First-principles data

| formula | space group | system | functional | remark | result | measured |
|---|---|---|---|---|---|---|
| B2 RuTa | Pm-3m | - | GGA-PBEsol | without LO-TO splitting | ω_max(Γ) 144 cm-1 | - |
| As1 Cl1 Cu1 In1 | R3m | - | PBE+D3(BJ) | - | average volume per atom 25.1 A^3/atom | - |
| C1 Cd1 S1 Si1 | P3m1 | -1% strain applied along the [0001] axis | r²SCAN | - | electron band mass 0.32 m₀ | - |
| Ag2 Au1 Cu1 In1 | R3m | - | r²SCAN | - | a-axis length 2.971 Å; c 34.20 Å; density ρ 11.26 g/cc; ⟨d_NN⟩ 2.791 Å | - |
| Al2 Bi1 Fe1 O6 | R3 | - | HSE | not the ground state | largest atomic spin magnetic moment 4.037 Bohr magnetons | - |
| AlB2-type scandium diboride | - | - | CHGNet 0.3.0 (machine-learned potential) | - | average volume per atom 10.1 A^3/atom | volume 10.08 Å³/atom (diffraction) |
| Al7 In1 N8 | P4/mmm | +1% isotropic strain within the (001) plane | GGA-PBEsol | - | m_h* (harmonic average over directions) 0.444 m₀; energy difference ΔE with respect to the unstrained lattice 2.459 meV per atom; mean in-plane normal stress in the tension-positive convention 4.288 GPa | - |
| As2 Br2 Pt1 Zr1 | Pm | - | rev-vdW-DF2 | - | average volume per atom 23.4 A^3/atom | - |
| Ta3NbN4O4 | Cm | - | LDA+U | - | average volume per atom 13.1 A^3/atom | - |
| TiTa | Pmm2 | - | GGA-PBE | - | near-Fermi-level density of states (DOS, window half-width ≈ 0.2 eV) 1.274 states/eV per atom | - |
| RuPdPt2Ge4 | Pm | - | GGA-PBE | - | near-Fermi-level density of states (DOS, window half-width ≈ 0.2 eV) 0.249 states/eV per atom | - |
| zinc-blende titanium monoantimonide | - | - | LDA | doubtful: it includes the strain energy of another functional's geometry | energy difference ΔE with respect to the P63/mmc phase 852.9 meV per atom | - |
| C1 Hf6 N5 | P-3m1 | - | PET-MAD-S 1.6 (machine-learned potential) | - | average volume per atom 11.8 A^3/atom | - |
| Ir3Si | Pm-3m | - | GGA-PBE | - | E_f -0.14 eV atom⁻¹ | Ir3Si (I4/mcm): formation enthalpy -36.7 kcal/mol (298 K) |
| As1 Ge1 P1 Pb1 | R3m | - | LDA | - | E_f 0.10 eV atom⁻¹ | - |
| Ba1 Fe1 Sn1 Te4 | I-4 | - | PET-OMat-S (machine-learned potential) | - | E_f -0.45 eV atom⁻¹ | - |
| C6 Hf5 Nb1 | C2/m | +2.4% isotropic strain within the (001) plane | GGA-PBEsol | - | near-Fermi-level density of states (DOS, window half-width ≈ 0.4 eV) 0.198 states/eV per atom | - |
| Nb1 O4 V1 | P-4m2 | pressurized to 4 GPa | GGA-PBE | - | magnetic moment 0.33 Bohr magnetons per atom | - |
| Cr1 Ga4 | Immm | - | MACE-MPA-0 (machine-learned potential) | not the ground state | E_f 0.13 eV atom⁻¹ | - |
| InGaAs2 | Cm | +1.6% uniaxial strain along [010] | PET-OMat-S+D3(BJ) (machine-learned potential) | - | average volume per atom 25.8 A^3/atom | - |
| Cu2 Pt1 | Fm-3m | in the unit cell of PtAl2 | GGA-PBEsol | - | G_VRH 6.15 GPa; VRH Young's modulus 18.04 GPa; elastic tensor component C11 90.15 GPa; elastic tensor component C12 85.27 GPa; elastic tensor component C44 11.22 GPa | - |
| B-niobia | - | -0.8% strain applied along the [010] axis | r²SCAN | - | electron band mass 1.23 m₀ | unstrained Nb2O5 (phase not stated): electron mass 3 m_e (density-of-states) |
| rock-salt CsF | Fm-3m | - | PET-OMat-S (machine-learned potential) | - | average volume per atom 28.6 A^3/atom | volume 27.11 Å³/atom (diffraction) |
| O6 Pb2 Sn1 Zr1 | I4mm | +0.5% isotropic strain within the (001) plane | r2SCAN+rVV10 | - | calculated energy band gap 2.74 eV | - |